DFT results

compound & symmetry & system & functional & remark & calculated band gap [eV] & experiment \\
\hline
magnesium sulphide & P6$_3$mc & - & GW (G0W0@PBEsol) & - & 5.01 & - \\
cuprous chromite & C2/m & - & hybrid DFT (HSE06) & doubtful: the k-points may have missed a band edge, or a crossing of bands & 3.27 & CuCrO2 (R-3m): band gap = 3.2 eV \\
Mg2Cd2Se3Te & P3m1 & +2.4% biaxial strain in the (0001) plane & DFT-PBEsol & - & 0.86 & - \\
SnSi$_2$ & P-3m1 & - & WC & - & 0.00 & - \\
MgSnZn2O4 & Cm & +3% uniaxial strain along [001] & rev-vdW-DF2 & - & 0.89 & - \\
ruthenium monosilicide & Fm-3m & - & DFT-PBEsol & - & 0.00 & RuSi (P213): band gap = 0.26 eV (electrical transport) \\
hexagonal gallium(II) sulfide & - & - & PBE+D3(BJ) & - & 1.53 & band gap = 2.4 eV (approximate) \\
stishovite (silicon dioxide) & P4$_2$/mnm & - & WC & - & 5.32 & optical gap = 8.75 eV (single crystal, 290 K, optical absorption threshold) \\
hafnia & P4$_2$/nmc & under uniaxial strain of +3% in the [001] direction, other dimensions fixed & HSE06@PBE & - & 6.53 & unstrained HfO2 (phase not stated): band gap = 5.8 eV (approximate value) \\
cubic K2SnBr6 & Fm-3m & - & hybrid DFT (HSE06) & - & 2.23 & - \\
magnesia & Pm-3n & - & DFT (LDA) & - & 2.85 & MgO (Fm-3m): band gap = 7.8 eV (direct) \\
SnSi$_2$O$_6$ & C2/c & +1% biaxial (100) strain at constant perpendicular cell length & GLLB-SC & - & 5.98 & - \\
In$_3$GaTeSe$_3$ & Pm & -2.25% biaxial (001) strain at constant perpendicular cell length & PBE0@PBE & - & 1.91 & - \\
V$_2$SeS & C2/m & - & DFT (LDA) & - & 0.00 & - \\
Ga$_4$Al$_2$P$_3$As$_3$ & Cm & - & DFT-PBE & - & 0.98 & - \\
Ti4PtNi3Si4 & Pm & +2.4% biaxial strain in the (001) plane & DFT (r2SCAN) & - & 0.00 & - \\
aluminium niobate & P-4m2 & with the lattice vectors of ScNbO$_4$ & hybrid DFT (HSE06) & - & 3.10 & - \\
SnCdTe$_2$ & R-3m & - & DFT (LDA) & - & 0.00 & - \\
CsGeBrI2 & Cm & - & PBEsol0 & - & 1.91 & - \\
CaZnCl$_4$ & - & ultrathin sheet, with the lattice vectors of CaCdCl$_4$ & DFT-PBE & - & 3.69 & - \\
NaScAl$_4$ & Pm & - & DFT (r2SCAN) & - & 0.00 & - \\
Cu$_3$ZnS$_4$ & P3m1 & - & DFT (r2SCAN) & - & 0.00 & - \\
Ga3InO6 & R3 & - & PBE0 & - & 4.22 & (In0.25Ga0.75)2O3 (alloy): band gap = 4.55 eV (PLD film) \\
Cd2AsCl & P3m1 & at 4.5 GPa & PBE+D3(BJ) & - & 0.00 & - \\